Simulation summary

cubic VFeSb
functional: PBE
lowest optical phonon frequency at Γ (imaginary shown as negative): 210.8 cm-1

CsCl-type AlPd
functional: PET-OMAD-S (machine-learned potential)
average volume per atom: 14.1 A^3/atom

Cd$_2$SeTe (R$\bar{3}$m)
functional: PBE
near-Fermi-level density of states (DOS, window half-width ≈ 0.2 eV): 0.324 states/eV per atom
mean magnitude of the group velocity on the Fermi surface: 4.291 10⁵ m/s

SnSiO$_4$ (P2$_1$)
functional: MACE-MPA-0 (machine-learned potential)
formation energy: -2.23 eV per atom

InGaSeTe (Cm)
functional: optB88-vdW
near-Fermi-level density of states (DOS, window half-width ≈ 0.4 eV): 0.408 states/eV per atom

Ti$_2$RuFeO$_6$ (R3), -2.25% uniaxial strain along [11-20], other dimensions held
functional: PBEsol
strain energy: 4.713 meV per atom
uniaxial stress (+ tensile, − compressive): -7.221 GPa

CeNiSi$_2$ (Cmcm), -1% biaxial strain in the (001) plane
functional: MACE-MPA-0 (machine-learned potential)
average volume per atom: 16.9 A^3/atom

Sn$_2$ZrSiGe$_4$ (Pm)
functional: PBEsol
formation energy: 0.21 eV per atom

Zr$_2$SnPtSe$_8$, two-dimensional structure, -1.6% uniaxial strain along a shortest lattice vector
functional: PBE
ionization energy: 5.28 eV

InGaAlN3 (Cm), Cm order with 71% unlike pairs
functional: PBEsol
average volume per atom: 12.3 A^3/atom

rutile magnesium fluoride (P4$_2$/mnm), -1% biaxial strain in the (001) plane
functional: r²SCAN
theoretical energy gap: 7.87 eV
measured: unstrained MgF2 (P42/mnm): band gap = 12.2 eV

AlScN2 (P3m1)
functional: MACE-MPA-0 (machine-learned potential)
average volume per atom: 10.0 A^3/atom

Cs$_4$P$_3$Cl$_3$ (Cm)
functional: LDA
m$_h$* (harmonic average over directions): 4.787 m0

Y$_2$InGaO$_6$ (P$\bar{6}$m2), at 1.5 GPa
functional: GW (G₀W₀@PBEsol)
theoretical lowest direct band-gap energy E$_{dir}$: 3.976 eV

wurtzite magnesia
functional: PBE
average volume per atom: 12.5 A^3/atom
measured: MgO (Fm-3m): volume = 9.34 Å³/atom (diffraction)

Na$_6$CSe (P$\bar{6}$m2)
functional: PBEsol
formation energy: 0.15 eV per atom

ScAl$_3$N$_4$ (P3m1), at 16 GPa
functional: PBEsol
theoretical lowest direct band-gap energy E$_{dir}$: 2.980 eV

A15 Cr$_3$Ge, -1% uniaxial strain along [110]
functional: PBEsol
average volume per atom: 11.6 A^3/atom

NaBH8O7 (P-1), +2% biaxial strain in the (001) plane
functional: PBE+D3(BJ)
CBM effective mass: 2.44 m0

HfTeF2 (P4/mmm)
functional: MS2
remark: doubtful: the gap is so narrow that the bands may be inverted
CBM effective mass: 0.21 m0

ScRuZn2 (Fm-3m)
functional: SevenNet-0 (machine-learned potential)
second-order elastic constant C$_{11}$: 90.86 GPa
second-order elastic constant C$_{12}$: 102.2 GPa
second-order elastic constant C$_{44}$: 17.84 GPa

LaYH$_6$O$_6$ (P$\bar{6}$), -2.4% biaxial strain in the (0001) plane
functional: r²SCAN
CBM effective mass: 0.59 m0

α-GeTe (R3m), -1.6% biaxial strain in the (0001) plane
functional: PBE
strain energy: 4.335 meV per atom
mean in-plane stress (negative in compression): -1.477 GPa

NaLaZr$_2$O$_6$ (Pmma), Pmma order with 67% unlike pairs
functional: WC
remark: doubtful: it includes the strain energy of another functional's geometry
E − E(Imm2 ordering): -15.90 meV per atom